| Formula | Symmetry | System | Theory | Remark | Result | measured |
|---|---|---|---|---|---|---|
| TaNbV2O10 | Pm | - | DFT (r2SCAN) | - | a 3.781 angstrom; unit-cell edge length b 3.631 angstrom; c-axis length 12.68 angstrom; density 5.144 g cm⁻³; average distance from each atom to its closest neighbor 1.816 angstrom; cell angle beta (conventional cell) 96.75 degrees | - |
| Y5Fe4Si6 | Immm | - | DFT (PBE) | - | a 4.001 angstrom; unit-cell edge length b 9.723 angstrom; c-axis length 13.87 angstrom | - |
| GaAlAsSb | #160 | at a pressure of 1 GPa | DFT (PBE) | - | a 4.199 angstrom; c-axis length 20.64 angstrom; density 4.638 g cm⁻³; average distance from each atom to its closest neighbor 2.533 angstrom; minimum distance from Al to its nearest neighbors 2.534 angstrom; distance from aluminum to the furthest atom in its first coordination sphere 2.675 angstrom | - |
| high-temperature tetragonal NbPO₅ | - | (001) in-plane biaxial strain of -3% | DFT (PBE) | - | a 6.286 angstrom; c-axis length 4.411 angstrom; density 3.885 g cm⁻³; average distance from each atom to its closest neighbor 1.591 angstrom; minimum distance from O to its nearest neighbors 1.529 angstrom; distance from oxygen to the furthest atom in its first coordination sphere 1.746 angstrom | - |
| HfTi₂V₃N₆ | #12 | -2% [001] uniaxial strain | DFT (r2SCAN) | - | a 9.821 angstrom; unit-cell edge length b 3.015 angstrom; c-axis length 8.319 angstrom; density 7.561 g cm⁻³; average distance from each atom to its closest neighbor 2.039 angstrom; minimum distance from Ti to its nearest neighbors 2.037 angstrom | - |
| In5N2As3 | C2 | -1% biaxial strain in the (001) plane | DFT (PBEsol) | - | a 12.25 angstrom; unit-cell edge length b 5.589 angstrom; c-axis length 8.776 angstrom; density 6.256 g cm⁻³; average distance from each atom to its closest neighbor 2.310 angstrom; minimum distance from As to its nearest neighbors 2.600 angstrom | - |
| 1T-Li₂MnO₂ | - | - | DFT (PBEsol) | - | a 3.169 angstrom; c-axis length 5.234 angstrom; density 3.678 g cm⁻³; average distance from each atom to its closest neighbor 1.997 angstrom | a = 3.195, c = 5.303 Å (diffraction) |
| ordered Hf₀.₅Ti₀.₅Si | #11 | (100) in-plane biaxial strain of +2% | DFT (PBE) | - | a 5.095 angstrom; unit-cell edge length b 3.793 angstrom; c-axis length 6.896 angstrom; density 7.042 g cm⁻³; average distance from each atom to its closest neighbor 2.563 angstrom; minimum distance from Si to its nearest neighbors 2.452 angstrom | - |
| Fe6GaBi | P-6m2 | no spin | DFT (PBEsol) | - | a 5.235 angstrom; c-axis length 4.052 angstrom; density 10.60 g cm⁻³; average distance from each atom to its closest neighbor 2.441 angstrom | - |
| Pb₂AsTaO₆ | #38 | +2% [001] uniaxial strain | DFT (PBEsol) | - | a 8.117 angstrom; unit-cell edge length b 5.773 angstrom; c-axis length 6.318 angstrom; density 8.596 g cm⁻³; average distance from each atom to its closest neighbor 1.956 angstrom; minimum distance from As to its nearest neighbors 1.793 angstrom | - |
| In₂Al₂S₅O | #5 | -2% [100] uniaxial strain | DFT (PBEsol) | - | a 10.52 angstrom; unit-cell edge length b 6.157 angstrom; c-axis length 6.396 angstrom; density 4.333 g cm⁻³; average distance from each atom to its closest neighbor 2.245 angstrom; minimum distance from Al to its nearest neighbors 2.051 angstrom | - |
| SrAgCrF₇ | #5 | - | PBE+U | - | a 10.99 angstrom; unit-cell edge length b 11.00 angstrom; c-axis length 5.601 angstrom; cell angle beta (conventional cell) 118.1 degrees | - |
| Ba₂AgAuBi₂ | #187 | -3% [0001] uniaxial strain | DFT-LDA | - | a 4.877 angstrom; c-axis length 8.755 angstrom; density 9.185 g cm⁻³; average distance from each atom to its closest neighbor 3.063 angstrom; minimum distance from Ag to its nearest neighbors 2.816 angstrom; distance from silver to the furthest atom in its first coordination sphere 2.816 angstrom | - |
| SnPb5 | I-4m2 | at 1 GPa | DFT (PBEsol) | - | a 4.788 angstrom; c-axis length 20.39 angstrom; density 8.205 g cm⁻³; average distance from each atom to its closest neighbor 2.926 angstrom; average nearest-neighbor distance at the 4-coordinate Sn site 2.901 angstrom | - |
| Ga3AlP4 | Cm | +1% biaxial strain in the (010) plane | DFT (r2SCAN) | - | a 12.92 angstrom; unit-cell edge length b 3.839 angstrom; c-axis length 6.748 angstrom; density 3.628 g cm⁻³; average distance from each atom to its closest neighbor 2.368 angstrom; minimum distance from Ga to its nearest neighbors 2.368 angstrom | - |
| rutile SnO2 | P42/mnm | -2% uniaxial strain along [001] | DFT (PBEsol) | - | a 4.809 angstrom; c-axis length 3.152 angstrom; density 6.866 g cm⁻³; average distance from each atom to its closest neighbor 2.058 angstrom; minimum distance from O to its nearest neighbors 2.058 angstrom; distance from oxygen to the furthest atom in its first coordination sphere 2.078 angstrom | unstrained SnO2 (cassiterite, P42/mnm): a = 4.73, c = 3.18 Å, density = 6.99 g/cm³ (pure material) |
| InGaPSb | #156 | - | DFT (PBEsol) | - | a 4.225 angstrom; c-axis length 6.959 angstrom; density 5.206 g cm⁻³; average distance from each atom to its closest neighbor 2.482 angstrom; minimum distance from Ga to its nearest neighbors 2.368 angstrom; distance from gallium to the furthest atom in its first coordination sphere 2.617 angstrom | - |
| MoReSSe₃ | #156 | at a pressure of 4 GPa | PBE+D3(BJ) | - | a 3.186 angstrom; c-axis length 12.10 angstrom; density 8.599 g cm⁻³; average distance from each atom to its closest neighbor 2.467 angstrom; minimum distance from Re to its nearest neighbors 2.362 angstrom; distance from rhenium to the furthest atom in its first coordination sphere 2.558 angstrom | - |
| Sn₄C₃Ge | #156 | at a pressure of 2 GPa | rev-vdW-DF2 | - | a 3.682 angstrom; c-axis length 12.67 angstrom; density 6.510 g cm⁻³; average distance from each atom to its closest neighbor 2.247 angstrom; minimum distance from C to its nearest neighbors 2.194 angstrom; distance from carbon to the furthest atom in its first coordination sphere 2.233 angstrom | - |
| ZnCdIn₄O₈ | #216 | - | DFT (r2SCAN) | - | a 9.091 angstrom; density 6.762 g cm⁻³; average distance from each atom to its closest neighbor 2.131 angstrom | - |
| ordered Ge₀.₂₅Si₀.₇₅O₂ | #5 | -1.2% [010] uniaxial strain | DFT (PBEsol) | - | a 7.124 angstrom; unit-cell edge length b 7.025 angstrom; c-axis length 7.006 angstrom; density 2.699 g cm⁻³; average distance from each atom to its closest neighbor 1.634 angstrom; minimum distance from O to its nearest neighbors 1.619 angstrom | - |
| HfZr₂TiO₈ | #8 | - | DFT (PBE) | - | a 11.20 angstrom; unit-cell edge length b 3.978 angstrom; c-axis length 7.924 angstrom; density 5.397 g cm⁻³; average distance from each atom to its closest neighbor 2.020 angstrom; cell angle beta (conventional cell) 110.7 degrees | - |
| ordered Sc₀.₅In₀.₅N | #10 | - | DFT (PBEsol) | - | a 5.544 angstrom; unit-cell edge length b 3.236 angstrom; c-axis length 7.920 angstrom; density 6.585 g cm⁻³; average distance from each atom to its closest neighbor 2.253 angstrom; cell angle beta (conventional cell) 90.80 degrees | - |
| corundum V₂O₃ | - | (0001) in-plane biaxial strain of +0.75% | DFT (PBEsol) | - | a 4.816 angstrom; c-axis length 14.14 angstrom; density 5.256 g cm⁻³; average distance from each atom to its closest neighbor 1.953 angstrom; minimum distance from O to its nearest neighbors 1.953 angstrom; distance from oxygen to the furthest atom in its first coordination sphere 2.019 angstrom | unstrained V2O3 (R-3c): density = 4.87 g/cm³ (293 K); unstrained V2O3 (corundum, R-3c): a = 4.952, c = 14.005 Å (298 K) |
| Zn5S2Se3 | I-4m2 | - | DFT (PBE) | - | a 3.976 angstrom; c-axis length 28.08 angstrom; density 4.699 g cm⁻³; average distance from each atom to its closest neighbor 2.417 angstrom; minimum distance from S to its nearest neighbors 2.383 angstrom; distance from sulfur to the furthest atom in its first coordination sphere 2.384 angstrom | - |
| hP12-WB2 | P63/mmc | at 8 GPa | DFT (PBEsol) | - | a 2.977 angstrom; c-axis length 13.85 angstrom; density 12.83 g cm⁻³; average distance from each atom to its closest neighbor 1.919 angstrom; average nearest-neighbor distance at the 10-coordinate W site 2.319 angstrom | WB2 (P63/mmc) at ambient pressure: a = 2.984, c = 13.886 Å (polycrystal, powder XRD); WB2 (hexagonal) at ambient pressure: density = 12.75 g/cm³ |
| D023 ZrAl3 | I4/mmm | - | DFT (r2SCAN) | - | a 3.998 angstrom; c-axis length 17.22 angstrom; density 4.155 g cm⁻³; average distance from each atom to its closest neighbor 2.828 angstrom; minimum distance from Zr to its nearest neighbors 2.829 angstrom; distance from zirconium to the furthest atom in its first coordination sphere 3.017 angstrom | a = 4.014, c = 17.315 Å (powder X-ray diffraction), density = 4.1 g/cm³ (tetragonal) |
| ordered Sn₀.₄Si₀.₆ | #44 | (100) in-plane biaxial strain of +1% | DFT (PBEsol) | - | a 4.095 angstrom; unit-cell edge length b 20.98 angstrom; c-axis length 5.959 angstrom; density 4.173 g cm⁻³; average distance from each atom to its closest neighbor 2.466 angstrom; minimum distance from Si to its nearest neighbors 2.360 angstrom | - |
| AlB₃N₄ | #44 | at a pressure of 1 GPa | PBE+D3(BJ) | - | a 2.635 angstrom; unit-cell edge length b 12.87 angstrom; c-axis length 4.701 angstrom; density 2.406 g cm⁻³; average distance from each atom to its closest neighbor 1.498 angstrom; minimum distance from Al to its nearest neighbors 1.659 angstrom | - |
| SrCaMn₂Bi₄ | #99 | - | DFT (PBE) | not the ground state | a 4.593 angstrom; c-axis length 10.96 angstrom; density 7.707 g cm⁻³; average distance from each atom to its closest neighbor 3.093 angstrom; minimum distance from Mn to its nearest neighbors 2.839 angstrom; distance from manganese to the furthest atom in its first coordination sphere 2.841 angstrom | - |
| In₃GaSe₂S₂ | #156 | - | PBE+D3(BJ) | - | a 3.874 angstrom; c-axis length 16.29 angstrom; density 4.991 g cm⁻³; average distance from each atom to its closest neighbor 2.553 angstrom; minimum distance from Ga to its nearest neighbors 2.440 angstrom; distance from gallium to the furthest atom in its first coordination sphere 2.618 angstrom | - |
| Na4PNF2 | P3m1 | at 6 GPa | DFT (PBE) | - | a 3.647 angstrom; c-axis length 10.03 angstrom; density 2.516 g cm⁻³; average distance from each atom to its closest neighbor 2.163 angstrom; minimum distance from Na to its nearest neighbors 2.105 angstrom; distance from sodium to the furthest atom in its first coordination sphere 2.441 angstrom | - |